PBE+D3(BJ) run on GaBNP [P-6m2], +0.5% isotropic strain within the (0001) plane finished: V/N = 15.6 Å3/atom
WC run on Re2Hf [P63/mmc], +1.5% isotropic strain within the (0001) plane finished: V/N = 17.3 Å3/atom
PET-MAD-S 1.6 (machine-learned potential) run on high quartz (SiO2), uniaxial strain ε = +2% along [0001] finished: V/N = 13.7 Å3/atom [observed: unstrained SiO2 (P6222): volume 13.23 Å³/atom (diffraction)]
SevenNet-0 (machine-learned potential) run on antiperovskite Na3OI, -1.2% isotropic strain within the (001) plane finished: V/N = 20.8 Å3/atom